- Li4Sn3Se8 in C2/m, monoclinic: r2SCAN bulk modulus 37 GPa
- Ti9C2O4 in P-3c1: r2SCAN shear modulus 124 GPa, Young's modulus 312 GPa
- CaMg2As2 in P-3m1, trigonal: r2SCAN+rVV10 bulk modulus 56 GPa
- Bi3AlO6 in Cmc21, orthorhombic: r2SCAN+rVV10 net magnetic moment 0.00 μB per atom
- K2NiF4-type K2ZnF4: r2SCAN+rVV10 (remark: or more) hole mass in the heaviest direction 50 mₑ
- (001) Sc2NiP surface in Amm2, orthorhombic, sites: 1: RPA, on RPBE's structures adsorption energy of H in the RPA -0.74 eV
- ScInTe3 in R3m, rhombohedral: r2SCAN+rVV10 volume 34.5 Å³ per atom
- Al3O3N in R-3m, rhombohedral, Ni in an interstitial position (Ni(i)): r2SCAN (remark: with the framework broken) binding energy of one added Ni atom -6.49 eV
- Sc10Bi3Te3 in P-62m: r2SCAN+rVV10 net magnetic moment 0.00 μB per atom
- SrSn3Se4 in Pm, monoclinic: DD-r2SCANH with spin-orbit coupling computed band gap 0.91 eV
- ZrIrAl in Amm2, orthorhombic: r2SCAN (remark: 35% if the elements aren't told apart) share of the equilibrium shape on its main form of face 19 %
- Li7FeTa8O24 in P1, triclinic: r2SCAN density 7.71 g/cm³, energy above competing phases 136 meV/atom, cohesive energy 6.44 eV/atom
- BaZn2(PO4)2 in P21/c: r2SCAN bulk modulus 62 GPa
- wurtzite InP in P63mc, hexagonal: HSE06 computed band gap 1.44 eV [experiment: InP (P63mc): band gap 1.42 eV (nanostructure, 300 K, photoluminescence)]
- ZrBe in Pm-3m: r2SCAN density 5.26 g/cm³, cohesive energy 4.87 eV/atom, states at Fermi level 0.152 per eV per atom
- (101) Zr6CN2 surface in P42/mnm, tetragonal: r2SCAN surface energy 2.15 J/m²
- GdC2 in I4/mmm, tetragonal: r2SCAN volume 14.5 Å³ per atom
- SbTe in P-3m1, (0001) surface: RPBE adsorption energy of O by RPBE 1.88 eV
- Sc3B4 in R-3m, rhombohedral: r2SCAN+rVV10 net magnetic moment 0.00 μB per atom
- Rb3Ca2F7 in I4/mmm, tetragonal: HSE06 computed band gap 8.21 eV
- Y2AgHg in Fm-3m: r2SCAN bulk modulus 74 GPa
- (111) Hf2GaSb3 surface in P-4m2, tetragonal: r2SCAN+rVV10 work function 4.48 eV
- SrIrBe in P4/nmm, tetragonal: r2SCAN+rVV10 mean surface energy of the equilibrium shape 0.786 J/m², share of the equilibrium shape on its main form of face 50 %, flatness of the equilibrium shape 2.1, elongation of the equilibrium shape 1, sphericity of the equilibrium shape 0.82, formation energy of a 5 nm particle -0.091 eV per atom
- Ta3O6N in Cm, monoclinic: r2SCAN net magnetic moment 0.00 μB per atom
- In15CrSe16S8 in Cm, monoclinic: r2SCAN+rVV10 shear modulus 8 GPa, Young's modulus 21 GPa
- (010) ZrMoMn surface in Imma, orthorhombic: r2SCAN work function 4.34 eV
- AgZn2AlTe4 in I-42m, tetragonal: the study of doping limits (r2SCAN, against HSE06's band edges) n-type doping limit below the conduction-band bottom 0.78 eV, p-type doping limit above the valence-band top 0.24 eV
- CaTi3N4 in I4/mmm, tetragonal: r2SCAN shear modulus 175 GPa, Young's modulus 421 GPa
- Li2SrCoO4 in I-42m, tetragonal: r2SCAN formation energy -2.01 eV per atom
- (010) CsSmZnTe3 surface in Cmcm, orthorhombic: HSE06, as a correction to r2SCAN+rVV10 (remark: 4f levels left out) ionisation energy by HSE06 3.16 eV, electron affinity by HSE06 at the most stable face 1.28 eV
- Mn5Si3-type Zr5Si3 in P63/mcm: r2SCAN density 5.82 g/cm³, energy above competing phases 22 meV/atom, cohesive energy 6.17 eV/atom, states at Fermi level 0.37 per eV per atom [experiment: density 5.99 g/cm³]
- YMgZn17 in R3m, rhombohedral: r2SCAN+rVV10 shear modulus 49 GPa, Young's modulus 124 GPa